Calculated properties

Crystal  Space group  Case  Method  Result  measured
Ga4BiSb3  I4mm  -  rVV10  frequency of the lowest Γ-point optical mode (negative values denote imaginary frequencies) 41.91 cm⁻¹  -
VRh3  Pm-3m  +2.4% uniaxial strain along [001], other dimensions held  PBEsol  frequency of the lowest Γ-point optical mode (negative values denote imaginary frequencies) 99.21 cm⁻¹  -
ZrPtIn  P63/mmc  -  PBEsol  frequency of the lowest Γ-point optical mode (negative values denote imaginary frequencies) 48.02 cm⁻¹  -
M'-LuTaO4  P2/c  +1.2% biaxial strain in the (100) plane  PBEsol  frequency of the lowest Γ-point optical mode (negative values denote imaginary frequencies) 86.25 cm⁻¹; ε∞ (isotropic average) 4.775; isotropically averaged refractive index n(λ → ∞) 2.185  unstrained LuTaO4 (M'-type fergusonite, P2/a, P2/c): electronic permittivity 4.18 (ceramic, 300 K, infrared reflectivity fit)
Mg3Zn3S5Se  P3m1  -  r2SCAN  frequency of the lowest Γ-point optical mode (negative values denote imaginary frequencies) 33.83 cm⁻¹; ε∞ (isotropic average) 4.663; isotropically averaged refractive index n(λ → ∞) 2.159; optical anisotropy Δn (ne − no) -0.041  -
PdSe2Br2Cl4  P-1  at 2 GPa  rVV10  frequency of the lowest Γ-point optical mode (negative values denote imaginary frequencies) 45.13 cm⁻¹  -
α-lead monoxide  P4/nmm  +3% (110) biaxial strain  LDA  frequency of the lowest Γ-point optical mode (negative values denote imaginary frequencies) 80.72 cm⁻¹  -
HfNi2Si2  I4/mmm  at p = 15 GPa  HSEsol  frequency of the lowest Γ-point optical mode (negative values denote imaginary frequencies) 169.0 cm⁻¹  -
ordered In0.5Al0.5Se  C2/c  -  SG4  frequency of the lowest Γ-point optical mode (negative values denote imaginary frequencies) -34.28 cm⁻¹  -
Sn6SiC  P3m1  -  GFN1-xTB (tight binding)  frequency of the lowest Γ-point optical mode (negative values denote imaginary frequencies) -35.51 cm⁻¹  -
ordered CdBeS0.5Se1.5  P3m1  -  PBEsol  frequency of the lowest Γ-point optical mode (negative values denote imaginary frequencies) 27.00 cm⁻¹  -
ordered In0.75Al0.25P0.25As0.75  R3m  +1.5% uniaxial deformation along [1-100]  r2SCAN  frequency of the lowest Γ-point optical mode (negative values denote imaginary frequencies) 38.60 cm⁻¹  -